DFT results

[GGA-PBEsol] AlN [F-43m], Ge substituting for Al, 6.25% Ge: a-axis length = 4.381 angstrom, average nearest-neighbor distance at the 4-coordinate dopant site = 1.885 angstrom, atomic volume change ΔΩ/Ω_0 = 0.222 %
[GGA-PBE] elemental ruthenium (Ru) [Fm3̄m]: a-axis length = 3.808 angstrom
[GGA-PBEsol] Hf₂CoCuGe₂ [R3m], Ru_Co, 1 out of 4: a-axis length = 4.144 angstrom, lattice constant c = 20.34 angstrom, average nearest-neighbor distance at the 8-coordinate dopant site = 2.565 angstrom, atomic volume change ΔΩ/Ω_0 = 2.134 %
[PBE+D3(BJ)] Ti₂N₂ClBr [R3m], S_Cl, 1 out of 4: a-axis length = 3.388 angstrom, lattice constant c = 27.43 angstrom, average nearest-neighbor distance at the 6-coordinate dopant site = 2.684 angstrom, atomic volume change ΔΩ/Ω_0 = -1.010 %
[GGA-PBE] HfZr₃O₈ [I4̄2m], Bi_Zr (site 1 of 2), x_Bi = 8.33%: a-axis length = 5.133 angstrom, lattice constant c = 10.61 angstrom, average nearest-neighbor distance at the 4-coordinate dopant site = 2.211 angstrom, atomic volume change ΔΩ/Ω_0 = 1.563 %
[r²SCAN] ZrTi₃O₈ [Pm], Ta_Ti (site 3 of 3), 1 out of 6: a-axis length = 6.157 angstrom, unit-cell parameter b = 3.878 angstrom, average nearest-neighbor distance at the 5-coordinate dopant site = 1.928 angstrom, atomic volume change ΔΩ/Ω_0 = 3.272 %
[GGA-PBE] Sr3CrN3 [P63/m]: a-axis length = 7.827 angstrom, lattice constant c = 5.252 angstrom; vs observed: a = 7.724, c = 5.249 Å (single crystal, single-crystal X-ray diffraction)
[GGA-PBEsol] WMo₃C₄ [Imm2], Nb_W, 1 out of 4: a-axis length = 2.899 angstrom, unit-cell parameter b = 11.26 angstrom, lattice constant c = 5.021 angstrom, average nearest-neighbor distance at the 6-coordinate dopant site = 2.220 angstrom, atomic volume change ΔΩ/Ω_0 = 0.563 %